B2 RuSi was studied in revPBE, where its Voigt–Reuss–Hill shear modulus equals 96.00 GPa, its VRH-averaged elastic modulus E equals 253.5 GPa and its ΔE relative to P213 equals 8.42 meV atom⁻¹.

Within r²SCAN, RuP2 in Pnnm (on the lattice of RuAs2) is found to have a Voigt–Reuss–Hill shear modulus of 109.0 GPa, a VRH-averaged elastic modulus E of 233.4 GPa, a Hill-averaged Poisson ratio of 0.071, a speed of sound (longitudinal, polycrystalline) of 6.640 km/s and a vt (polycrystal) of 4.513 km/s.

Within PBE+D3, monoclinic InS in C2/m (remark: doubtful: it relaxed to a cell whose proportions differ from the given one's by over 8%) is found to have a Voigt–Reuss–Hill shear modulus of 19.39 GPa, a VRH-averaged elastic modulus E of 48.48 GPa and a Hill-averaged Poisson ratio of 0.250.

Within SevenNet-0 (machine-learned potential), tetragonal Pd2Pt3 in I4/mmm is found to have a Voigt–Reuss–Hill shear modulus of 50.96 GPa, a VRH-averaged elastic modulus E of 141.1 GPa, an elastic modulus C11 of 307.0 GPa, an elastic modulus C12 of 123.5 GPa, an elastic modulus C13 of 187.0 GPa and an elastic modulus C33 of 225.8 GPa.

Within MACE-MPA-0 (machine-learned potential), rhombohedral Sb7As in R3m is found to have a Voigt–Reuss–Hill shear modulus of 14.03 GPa, a VRH-averaged elastic modulus E of 37.27 GPa, an elastic modulus C11 of 70.33 GPa, an elastic modulus C12 of 24.95 GPa, an elastic modulus C13 of 26.92 GPa and an elastic modulus C33 of 39.45 GPa.

cubic CsSnI3 was studied in PBEsol, where its Voigt–Reuss–Hill shear modulus equals 8.31 GPa, its VRH-averaged elastic modulus E equals 21.64 GPa, its elastic modulus C11 equals 45.02 GPa, its elastic modulus C12 equals 4.76 GPa, its elastic modulus C44 equals 4.15 GPa and its Hill-averaged Poisson ratio equals 0.302.

Within MACE-MPA-0 (machine-learned potential), rhombohedral CaZnPt3O8 in R3m is found to have a Voigt–Reuss–Hill shear modulus of 32.01 GPa, a VRH-averaged elastic modulus E of 88.17 GPa, an elastic modulus C11 of 221.2 GPa, an elastic modulus C12 of 111.8 GPa, an elastic modulus C13 of 70.96 GPa and an elastic modulus C33 of 156.6 GPa.

BC2P in Pmm2 was studied in PBEsol, where its Voigt–Reuss–Hill shear modulus equals 261.8 GPa, its VRH-averaged elastic modulus E equals 588.9 GPa, its Hill-averaged Poisson ratio equals 0.125, its Vickers hardness (empirical model) equals 39.53 GPa, its speed of sound (longitudinal, polycrystalline) equals 13.56 km/s and its vt (polycrystal) equals 8.876 km/s.

NaLiHg in P-6m2 was studied in SevenNet-0 (machine-learned potential), where its Voigt–Reuss–Hill shear modulus equals 6.27 GPa, its VRH-averaged elastic modulus E equals 16.13 GPa, its elastic modulus C11 equals 25.17 GPa, its elastic modulus C12 equals 8.91 GPa, its elastic modulus C13 equals 7.20 GPa and its elastic modulus C33 equals 18.58 GPa.

KH2PO3Te in Cm was studied in SevenNet-l3i5+D3(BJ) (machine-learned potential), where its Voigt–Reuss–Hill shear modulus equals 11.80 GPa, its VRH-averaged elastic modulus E equals 29.13 GPa, its Hill-averaged Poisson ratio equals 0.234, its speed of sound (longitudinal, polycrystalline) equals 3.271 km/s, its vt (polycrystal) equals 1.927 km/s and its Debye temperature from elastic constants equals 251.4 K.

hexagonal Zr3Si3N8 in P-6 was studied in PET-OMAD-S+D3(BJ) (machine-learned potential), where its Voigt–Reuss–Hill shear modulus equals 17.74 GPa, its VRH-averaged elastic modulus E equals 49.19 GPa, its elastic modulus C11 equals 78.75 GPa, its elastic modulus C12 equals 69.94 GPa, its elastic modulus C13 equals 27.58 GPa and its elastic modulus C33 equals 286.4 GPa.

Within PET-OMat-S (machine-learned potential), rhombohedral ordered Mg0.5Hg0.5Se0.5Te0.5 in R3m is found to have a Voigt–Reuss–Hill shear modulus of 13.92 GPa, a VRH-averaged elastic modulus E of 37.17 GPa, an elastic modulus C11 of 63.05 GPa, an elastic modulus C12 of 30.46 GPa, an elastic modulus C13 of 23.28 GPa and an elastic modulus C33 of 59.21 GPa.

cubic AlSb in F-43m was studied in PBEsol, where its Voigt–Reuss–Hill shear modulus equals 29.06 GPa, its VRH-averaged elastic modulus E equals 73.96 GPa, its elastic modulus C11 equals 81.13 GPa, its elastic modulus C12 equals 40.81 GPa and its elastic modulus C44 equals 37.12 GPa. Experimentally, it has a shear modulus of 31.9 GPa, a Young's modulus of 83 GPa (polycrystal, 298 K), a C11 of 87.7 GPa (cubic), a C12 of 43.41 GPa (single crystal, 298 K) and a C44 of 40.76 GPa (zinc blende, 300 K).

orthorhombic TiZrGe in Cmcm was studied in MACE-MPA-0 (machine-learned potential), where its Voigt–Reuss–Hill shear modulus equals 64.46 GPa, its VRH-averaged elastic modulus E equals 163.4 GPa, its frequency of the highest optical mode at Γ in the computed cell equals 239.4 cm^-1, its Hill-averaged Poisson ratio equals 0.267, its speed of sound (longitudinal, polycrystalline) equals 5.634 km/s and its vt (polycrystal) equals 3.175 km/s.

Within MACE-MPA-0 (machine-learned potential), tetragonal ordered In0.5Al0.5N in P4/mmm is found to have a Voigt–Reuss–Hill shear modulus of 124.9 GPa, a VRH-averaged elastic modulus E of 314.5 GPa, an elastic modulus C11 of 395.7 GPa, an elastic modulus C12 of 86.54 GPa, an elastic modulus C13 of 159.1 GPa and an elastic modulus C33 of 357.6 GPa.

Within PBE, metacinnabar (HgS) is found to have a Voigt–Reuss–Hill shear modulus of 15.51 GPa, a VRH-averaged elastic modulus E of 42.22 GPa, an elastic modulus C11 of 61.66 GPa, an elastic modulus C12 of 45.40 GPa, an elastic modulus C44 of 23.85 GPa and a Hill-averaged Poisson ratio of 0.361. In the lab, it shows a C11 of 81.3 GPa (β, 300 K), a C12 of 62.2 GPa (cubic) and a C44 of 26.4 GPa (cubic).

tetragonal Sc2PN in P4/mmm was studied in MACE-MPA-0 (machine-learned potential), where its Voigt–Reuss–Hill shear modulus equals 86.49 GPa, its VRH-averaged elastic modulus E equals 213.0 GPa, its elastic modulus C11 equals 230.0 GPa, its elastic modulus C12 equals 113.5 GPa, its elastic modulus C13 equals 45.65 GPa and its elastic modulus C33 equals 319.1 GPa.

Within PET-MAD-S 1.6 (machine-learned potential), tetragonal NbWO4 in I-4m2 is found to have a Voigt–Reuss–Hill shear modulus of 84.86 GPa, a VRH-averaged elastic modulus E of 222.8 GPa, an elastic modulus C11 of 624.0 GPa, an elastic modulus C12 of 102.1 GPa, an elastic modulus C13 of 32.43 GPa and an elastic modulus C33 of 319.6 GPa.

Sc2SnSiO7 in Cm was studied in SevenNet-l3i5 (machine-learned potential), where its Voigt–Reuss–Hill shear modulus equals 48.11 GPa, its VRH-averaged elastic modulus E equals 127.0 GPa, its Hill-averaged Poisson ratio equals 0.320, its speed of sound (longitudinal, polycrystalline) equals 6.778 km/s, its vt (polycrystal) equals 3.488 km/s and its Debye temperature from elastic constants equals 490.7 K.

Within MACE-MPA-0 (machine-learned potential), monoclinic Fe3NiB4 in Cm is found to have a Voigt–Reuss–Hill shear modulus of 141.5 GPa and a VRH-averaged elastic modulus E of 353.0 GPa.

Within PET-OMat-S (machine-learned potential), rhombohedral PdPtNi2 in R-3m is found to have a Voigt–Reuss–Hill shear modulus of 81.78 GPa, a VRH-averaged elastic modulus E of 215.5 GPa, an elastic modulus C11 of 320.3 GPa, an elastic modulus C12 of 146.2 GPa, an elastic modulus C13 of 124.6 GPa and an elastic modulus C33 of 341.9 GPa.

Within PET-OMat-S (machine-learned potential), zinc-blende GaN in F-43m is found to have a Voigt–Reuss–Hill shear modulus of 106.0 GPa, a VRH-averaged elastic modulus E of 261.9 GPa, a total energy per atom referenced to the wurtzite (B4) structure of 3.62 meV atom⁻¹, a Hill-averaged Poisson ratio of 0.236, a Vickers hardness (empirical model) of 16.00 GPa and a speed of sound (longitudinal, polycrystalline) of 7.204 km/s. In experiments on it, the Knoop hardness is 1830 kgf/mm² (zincblende). In experiments on GaN (F-43m), the Young's modulus is 293 GPa (film, Berkovich nanoindentation). In experiments on GaN (P63mc), the shear modulus is 123 GPa (isotropic average of measured elastic constants), the Poisson's ratio is 0.18 (single crystal, 298 K) and the longitudinal speed of sound is 7.8 km/s (from the single-crystal elastic constants).

Ta6CN2 in P-31m (P-31m order with 33% unlike pairs) was studied in PET-OMat-S (machine-learned potential), where its Voigt–Reuss–Hill shear modulus equals 123.4 GPa, its VRH-averaged elastic modulus E equals 322.6 GPa, its frequency of the highest optical mode at Γ in the computed cell equals 664.9 cm^-1, its energy difference ΔE with respect to the P312 ordered configuration equals 11.19 meV atom⁻¹, its Hill-averaged Poisson ratio equals 0.307 and its speed of sound (longitudinal, polycrystalline) equals 5.396 km/s.

wurtzite InP in P6_3mc was studied in PBE, where its Voigt–Reuss–Hill shear modulus equals 31.10 GPa, its VRH-averaged elastic modulus E equals 79.50 GPa, its elastic modulus C11 equals 104.7 GPa, its elastic modulus C12 equals 42.37 GPa and its elastic modulus C13 equals 30.68 GPa. When InP (F-43m) is measured, the shear modulus is 33 GPa and the Young's modulus is 89 GPa.